Calculations on Sr₂CrGeO₆ (P4/mmm) with r²SCAN+U yield a magnetic moment of 0.00 μ_B/atom. Calculations on Ta₃AsSe₅ (Cm) with optB86b-vdW yield a magnetic moment of 0.00 μ_B/atom. With r²SCAN+rVV10, we obtain for NHCl (Cm) a theoretical density of 1.63 g/cm3, a signed distance to the hull of all other phases (positive above) of 329 meV/atom and a cohesion energy of 2.92 eV/atom. Calculations on Li₈Tc₆O₂₅ (P1) with GW (G0W0@r²SCAN) yield a calculated bandgap of 4.14 eV. With r²SCAN+rVV10, we obtain for zinc-blende BeSe (F-43m) (remark: without LO-TO splitting) a top zone-centre optical mode of 502 cm^-1. In the lab, BeSe (F-43m) shows a highest zone-centre phonon of 501 cm⁻¹ (film, Raman scattering). With r²SCAN+U, we obtain for Li₃Fe₅VF₁₈ (P321) a cell volume per atom of 11.4 Å^3/atom. With rev-vdW-DF2, we obtain for Y₂SeBr₃ (Imm2) (remark: the crystal is unstable) an energy required to release solid Br of 1.57 eV per Br atom. With LDA, we obtain for PdAs₂ (Pa3̄) (compare: elements) a V_LDA of 17.46 Å^3/atom and a formation energy in the local density approximation of -0.382 eV/atom. When it is measured, the volume is 17.81 Å³/atom (diffraction).